formula; symmetry; system; theory; remark; theoretical E_gap [eV]; lab value
diopside (calcium magnesium disilicate); -; -; PBE0; -; 7.73; -
FeSi2; Cmce; -; PBE0; -; 2.33; band gap = 0.85 eV (β, direct, approximate)
TlAsSe2; P21/c; -; r2SCAN0; -; 2.48; -
spinel zinc gallium oxide; -; structure from r2SCAN relaxation; G0W0 from PBE; -; 4.62; -
trirutile cobalt(II) tantalate; -; -; r2SCANh; -; 3.33; band gap = 3.22 eV (trirutile, powder, UV-Vis diffuse reflectance)
vacancy-ordered double perovskite Rb2TeBr6; Fm-3m; on the r2SCAN+rVV10 structure; HSE06 with spin-orbit coupling; -; 2.33; band gap = 2.19 eV (experimental optical value tabulated in a review)
altaite (lead(II) telluride); -; -; HSE06+D3; -; 1.03; band gap = 0.3 eV (approximate)
sulvanite copper niobium selenide; P-43m; structure from r2SCAN relaxation; r2SCAN with spin-orbit coupling; -; 1.52; band gap = 2.13 eV (optical)
KCu3S2; C2/m; structure from r2SCAN relaxation; DD-r2SCANH with spin-orbit coupling; -; 1.69; band gap = 1.46 eV (powder, UV-vis absorption)
orthorhombic I; Cmce; -; SCAN; -; 1.20; band gap = 1.35 eV (electrical and photoconductivity measurements)
B1 samarium(II) telluride; -; 4f in valence, r2SCAN+U-relaxed structure; r2SCAN0; -; 1.72; band gap = 0.63 eV (cubic, 4f-5d transition)
Pb4Ga4GeS12; P-421c; structure from r2SCAN relaxation; HSE06 with spin-orbit coupling; -; 2.79; band gap = 2.35 eV (optical spectrum)
bismuth selenide iodide; Pnma; at the r2SCAN+rVV10 geometry; G0W0 from r2SCAN; -; 2.33; optical gap = 1.29 eV (roughly, at an unstated temperature, by diffuse reflectance, on a single crystal)
boron antimonide; F-43m; structure from r2SCAN relaxation; G0W0 from PBE; -; 1.21; -
tetraindium tritelluride; Pnnm; -; revPBE+D3; -; 0.12; band gap = 0.48 eV (In4Se3 type, orthorhombic, direct)
Ag7PbP3S12; P21/c; -; vdW-DF3-opt2; -; 1.56; Ag7PbP3S12 (monoclinic): band gap = 2.09 eV
SmBiW2O9; Pnma; structure from r2SCAN relaxation; DD-r2SCANH; 4f levels left out; 5.23; -
LiBaB9O15; R-3c; -; RPBE; -; 5.78; -
monoclinic zinc tungsten oxide; -; structure from r2SCAN relaxation; r2SCANh; -; 4.14; -
KSb; P21/c; -; HSE06; -; 1.20; band gap = 0.9 eV
rutile germanium oxide; -; -; PBE0; -; 4.55; band gap = 4.68 eV (rutile)
orthorhombic bismuth orthotantalate; -; -; PBE; -; 3.02; BiTaO4 (phase not stated): band gap = 2.7 eV
wurtzite CdSe; P63mc; on the r2SCAN+rVV10 structure; G0W0 from PBE; -; 1.54; band gap = 1.74 eV (300 K)
trirutile cobalt(II) antimonate; -; -; HSE06; -; 1.99; optical gap = 1.82 eV (powder, UV-visible spectroscopy)
beta-strontium carbodiimide; -; structure from r2SCAN relaxation; CAM-B3LYP; -; 7.18; -
marcasite-type RuAs2; Pnnm; on the r2SCAN structure; G0W0 from r2SCAN; -; 0.89; band gap = 0.69 eV (powder, temperature-dependent resistivity)
wurtzite zinc(II) oxide; P63mc; -; r2SCANh; -; 2.15; band gap = 3.2 eV (300 K)
jeppeite (potassium hexatitanate); -; structure from r2SCAN relaxation; DD-RSH-CAM; -; 5.85; band gap = 3.5 eV (powder)
Na7Co2O6; C2/c; -; revPBE+D3; -; 0.00; -
dilead trioxide; P21/c; structure from r2SCAN relaxation; TASK; -; 1.74; -
Aurivillius-phase strontium bismuth niobium oxide; Cmc21; structure from r2SCAN relaxation; DD-r2SCANH with spin-orbit coupling; -; 4.19; band gap = 3.43 eV (orthorhombic)
ThOS; P4/nmm; on the r2SCAN structure; DD-RSH-CAM with spin-orbit coupling; -; 2.17; band gap = 2.22 eV (single crystal, single-crystal optical absorption)